Sc₈MoSi₇O₂₈ (Cm, no. 8) | r2SCAN0 | volume 11.6 Å³ per atom
NiIn₁₅Te₈S₁₆ (Cm, no. 8) | HSEsol | theoretical band gap 0.98 eV
Hf3Ti2Ge3 (P63/mcm), (0001) surface | the study of adsorption in HSE06+D4 (starting from r2SCAN's structures) | adsorption energy of H by HSE06+D4 -1.77 eV | adsorption energy of N by HSE06+D4 -3.12 eV | adsorption energy of H less that of N by HSE06+D4 1.35 eV
Cs₆SeCl₄ (R3̄c, no. 167) | r2SCAN+rVV10 | volume 41.9 Å³ per atom
L12 YPd₃, neutral Pd vacancy defect, under palladium-rich conditions | GGA-PBEsol | formation energy 1.66 eV
CaAl2O4 (P63) | a hybrid's calculation of manganese's light (HSE06 ΔSCF on r2SCAN+U's structure, scaled to measurement) | energy of Mn²⁺'s emission 2.147 eV
KFeF₃ (Cmmm, no. 65) | r2SCAN+U | volume 14.0 Å³ per atom [observed: KFeF3 (Pm-3m): volume = 13.98 Å³/atom (diffraction)]
ZnSiSb₂ (I4̄2d, no. 122), neutral Zn vacancy defect, under zinc-rich conditions | r2SCAN+rVV10 | formation energy 1.33 eV
Sc2AlSi2 (P4/mbm) | r2SCAN+rVV10 | density 3.33 g/cm³ | energy above competing phases -26 meV/atom | cohesive energy 5.12 eV/atom | states at Fermi level 0.31 per eV per atom
BaIrAs₂ (Cmcm, no. 63) | r2SCAN+rVV10 | net magnetic moment 0.00 μB per atom
Sr₃AlGe₂(001) (C2/m, no. 12) | r2SCAN meta-GGA | work function 2.42 eV
KBePO₄(100) (Pna2₁, no. 33) | r2SCAN meta-GGA | ionization potential 5.97 eV
Mn₅Fe (P4/mmm, no. 123) | r2SCAN meta-GGA | net magnetic moment 0.95 μB per atom
La₂Al₁₇ (R3̄m, no. 166) | r2SCAN meta-GGA | net magnetic moment 0.00 μB per atom
orthorhombic GdMnO₃ | HSE06 hybrid DFT | theoretical least direct gap 1.80 eV | theoretical band gap with spin-orbit coupling 1.80 eV [observed: band gap = 1.2 eV (UV-visible absorption)]
In₂Al₄O₉ (P3̄c1, no. 165) | r2SCAN meta-GGA | shear modulus 109 GPa | Young's modulus 282 GPa
MgZn3Se4 (P-43m), Li on Zn's site | derived from HSE06, and from the study of a defect (r2SCAN, against HSE06's band edges, with one trapped carrier's self-interaction removed) | distance of the dopant's acceptor level from the nearer band edge 0.40 eV
Gd₁₆Bi₁₅PO₄₈ (R3, no. 146) | r2SCAN meta-GGA | bulk modulus 65 GPa
SrNiIr (Imma, no. 74) | r2SCAN+rVV10 | net magnetic moment 0.10 μB per atom
RaNbO2N (P4/mmm), (201) surface | r2SCAN+rVV10 | ionization potential 4.43 eV
Ti3NiSi3 (C2/m), (001) surface, no spin | r2SCAN meta-GGA | surface energy 1.86 J/m²
SmNiSi₃(010) (Cmmm, no. 65) | RPA, on RPBE's structures | adsorption energy of CO in the RPA -1.23 eV
GaSb₂₄As₇S₄₈ (Cm, no. 8) | r2SCAN+D4 | formation energy -0.28 eV per atom
Cu₂ZnSiSe₂S₂ (C2, no. 5) | r2SCAN meta-GGA | bulk modulus 80 GPa